First-principles data

Compound & Symmetry & System & Theory & Remark & Highest Γ-point phonon frequency [1/cm] & measured \\
\hline
ZrSiC₂ & P3m1, trigonal & - & PET-OMAD-S (machine-learned potential) & without LO-TO splitting & 857 & - \\
Hf₂Nb₂N₃ & R3m, rhombohedral & - & PET-OMat-S (machine-learned potential) & without LO-TO splitting & 567 & - \\
HfMoS₄ & P-6m2, hexagonal & - & rev-vdW-DF2 & without LO-TO splitting & 425 & - \\
ordered Sc₀.₆₂₅In₀.₃₇₅N & Pmm2, orthorhombic & - & PBE & without LO-TO splitting & 585 & - \\
Nb₂TiVO₈ & Cm, monoclinic & - & CHGNet 0.3.0 (machine-learned potential) & without LO-TO splitting & 672 & - \\
AlCu & Pmmn, orthorhombic & +3.6% biaxial (010) strain at constant perpendicular cell length & EAM (force field) & doubtful: it relaxed to a cell whose proportions differ from the given one's by over 8%; without LO-TO splitting & 248 & - \\
Al3PAs2 & P3m1 & +2.4% biaxial strain in the (0001) plane, other dimensions held & PBEsol & without LO-TO splitting & 410 & - \\
aluminium antimonide & Pmmn, orthorhombic & biaxial ε∥ = -0.8%, (100) plane & r2SCAN & without LO-TO splitting & 226 & unstrained AlSb (F-43m): highest zone-centre phonon = 319 cm⁻¹ (infrared reststrahlen reflectivity) \\
HfZr2Se6 & Immm & - & MACE-MPA-0 (machine-learned potential) & doubtful: it relaxed to a cell whose proportions differ from the given one's by over 8%; without LO-TO splitting & 192 & - \\
LaGeNO₂ & Pmma, orthorhombic & - & PBE & without LO-TO splitting & 867 & - \\
PbFCl & F-43m & - & PET-OMAD-S (machine-learned potential) & without LO-TO splitting & 196 & - \\
ordered PdGe₀.₅Si₀.₅ & P2₁/m, monoclinic & - & MACE-MPA-0 (machine-learned potential) & without LO-TO splitting & 300 & - \\
HfPbCSn & P3m1 & - & SevenNet-0 (machine-learned potential) & without LO-TO splitting & 695 & - \\
alpha-quartz silicon(IV) oxide & - & at 10 GPa & Vashishta (force field) & without LO-TO splitting & 720 & SiO2 (P3221) at ambient pressure: highest zone-centre phonon = 1157 cm⁻¹ (1.5 K, infrared reflectivity fit) \\
ScMoGa₂ & Pmm2, orthorhombic & - & PET-OMAD-S (machine-learned potential) & without LO-TO splitting & 291 & - \\
TaSiC₂ & P-4m2, tetragonal & - & PBE & without LO-TO splitting & 693 & - \\
β-Sn3N4 & P63/m & - & PBEsol & without LO-TO splitting & 758 & - \\
CsCl-type caesium auride & - & +1.2% [001] uniaxial strain & SevenNet-l3i5+D3(BJ) (machine-learned potential) & without LO-TO splitting & 60 & - \\
CoAu2Ag & Pmm2 & - & MACE-MPA-0 (machine-learned potential) & without LO-TO splitting & 168 & - \\
NaHF2 & R-3m & -3.6% uniaxial strain along [0001], other dimensions held & MACE-MPA-0 (machine-learned potential) & without LO-TO splitting & 1657 & unstrained NaHF2 (R-3m): highest zone-centre phonon = 1500 cm⁻¹ (A2u, HF2 asymmetric stretch, broad band, vibrational and neutron spectroscopy) \\
Ca3PF3 & Pm-3m & - & PBEsol & without LO-TO splitting & 406 & - \\
cubic lead(II) titanate & Pm-3m, cubic & - & r2SCAN & without LO-TO splitting & 483 & PbTiO3 (tetragonal, P4mm): highest zone-centre phonon = 794 cm⁻¹ (single crystal, A1(LO3) mode, Raman) \\
Ba₂TiRuO₆ & Fm-3m, cubic & - & PBEsol & without LO-TO splitting & 731 & - \\
ordered In₀.₅Ga₀.₅P₀.₅Sb₀.₅ & P3m1, trigonal & biaxial ε∥ = +1%, (0001) plane & PET-MAD-S 1.6 (machine-learned potential) & without LO-TO splitting & 304 & - \\
VMoN₂ & R-3m, rhombohedral & - & PET-OMAD-S (machine-learned potential) & without LO-TO splitting & 608 & - \\
CaPCl & I4mm & - & optB88-vdW & without LO-TO splitting & 316 & - \\
PbSi₅N₈ & R-3m, rhombohedral & - & r2SCAN & without LO-TO splitting & 902 & - \\
ordered In₀.₅Ga₀.₂₅Al₀.₂₅Sb & I-4, tetragonal & - & PET-OMat-S (machine-learned potential) & without LO-TO splitting & 289 & - \\
PtAu2CdZn4 & R-3m & - & MACE-MPA-0 (machine-learned potential) & without LO-TO splitting & 159 & - \\
PbGeSSe & R3m & - & PBEsol & without LO-TO splitting & 200 & - \\
A15 Zr₃Au & Pm-3n, cubic & - & SevenNet-0 (machine-learned potential) & without LO-TO splitting & 148 & - \\
GaAl₂As₃ & I-4m2, tetragonal & biaxial ε∥ = -1%, (001) plane & PBE & without LO-TO splitting & 381 & - \\